Calculated properties

r²SCAN run on Ta4V3Rh intermetallic (P4/mmm), W replacing Ta, 1-in-16 replacement finished: unit-cell edge length a = 4.436 Å, cell length c = 6.309 Å, average of the 8 shortest interatomic distances from the doping site = 2.696 Å, change in average atomic volume = -0.474 %
r²SCAN run on Ca3Sc3ZnS8 (calcium scandium zinc sulfide) (R-3m), Te replacing S (6-fold site), 1-in-16 replacement finished: unit-cell edge length a = 7.599 Å, cell length c = 19.40 Å, average of the 6 shortest interatomic distances from the doping site = 2.854 Å, change in average atomic volume = 3.034 %
r²SCAN run on SrRuCoO6 (strontium ruthenium cobalt oxide) (P312) finished: unit-cell edge length a = 5.030 Å, cell length c = 5.300 Å
r²SCAN run on α-cristobalite GeO2 (P41212) finished: unit-cell edge length a = 4.980 Å, cell length c = 7.124 Å; vs expt.: a = 4.99, c = 7.06 Å (α-cristobalite type)
HSE run on NiWO4 (P2/c) (remark: not the ground state) finished: unit-cell edge length a = 4.615 Å, b-axis length = 5.674 Å, cell length c = 4.903 Å, conventional unit cell angle β = 89.99 °; vs expt.: a = 4.599, b = 5.661, c = 4.907 Å (powder, on the paper's own axes)
r2SCAN+D3(BJ) run on ordered InSbS1.5Te1.5 (R3m), Zn replacing In (next to 6 S), 12.5% Zn doping finished: unit-cell edge length a = 4.032 Å, cell length c = 57.91 Å, average of the 6 shortest interatomic distances from the doping site = 2.917 Å, change in average atomic volume = -0.172 %
r²SCAN run on LaAu10Ag2 (P-1) finished: unit-cell edge length a = 5.621 Å, b-axis length = 7.232 Å, cell length c = 7.235 Å
r²SCAN run on Pt2Ni3 intermetallic (I4/mmm) finished: unit-cell edge length a = 2.689 Å, cell length c = 17.44 Å, theoretical density = 14.91 g cm⁻³, nearest-neighbor distance averaged over all atoms = 2.507 Å, smallest interatomic separation = 2.448 Å
r2SCAN+rVV10 run on paraguanajuatite (Bi2Se3), Ir replacing Bi, 1-in-14 replacement finished: unit-cell edge length a = 4.112 Å, cell length c = 29.15 Å, average of the 6 shortest interatomic distances from the doping site = 2.545 Å, change in average atomic volume = -1.989 %
r²SCAN run on UNi4Zn intermetallic (F-43m), Lu replacing U, 1-in-4 replacement finished: unit-cell edge length a = 6.785 Å, average of the 16 shortest interatomic distances from the doping site = 2.853 Å, change in average atomic volume = -0.290 %
HSE06+D3 run on ordered SnS1.5Se0.5 (C2/m) finished: unit-cell edge length a = 13.88 Å, b-axis length = 3.690 Å, cell length c = 12.77 Å, theoretical density = 4.690 g cm⁻³, nearest-neighbor distance averaged over all atoms = 2.580 Å, conventional unit cell angle β = 116.7 °
r2SCAN+D3(BJ) run on ordered HfSSe0.5Te0.5 (Pm) finished: unit-cell edge length a = 6.273 Å, b-axis length = 3.735 Å, cell length c = 6.465 Å, theoretical density = 6.880 g cm⁻³, nearest-neighbor distance averaged over all atoms = 2.610 Å, mean separation ⟨d⟩ between hafnium and its 6 closest neighbors = 2.653 Å
r2SCAN+D3(BJ) run on ordered NbWS3.5Te0.5 (P3m1), Sb replacing Nb (3-fold site), 25% Sb doping finished: unit-cell edge length a = 3.264 Å, cell length c = 25.81 Å, average of the 3 shortest interatomic distances from the doping site = 2.546 Å, change in average atomic volume = 2.043 %
r²SCAN run on Mg2ScSn3 intermetallic (Cmmm) finished: unit-cell edge length a = 4.513 Å, b-axis length = 14.46 Å, cell length c = 4.217 Å, theoretical density = 5.428 g cm⁻³, nearest-neighbor distance averaged over all atoms = 3.088 Å, smallest interatomic separation = 3.088 Å
r2SCAN+D3(BJ) run on HfVS4 (hafnium vanadium sulfide) (P-3m1) finished: unit-cell edge length a = 3.474 Å, cell length c = 22.77 Å
r²SCAN run on V6RhPt (Pm-3), Pd substituting for Rh, 1 in 4 finished: unit-cell edge length a = 4.770 Å, average of the 12 shortest interatomic distances from the doping site = 2.684 Å, change in average atomic volume = 0.279 %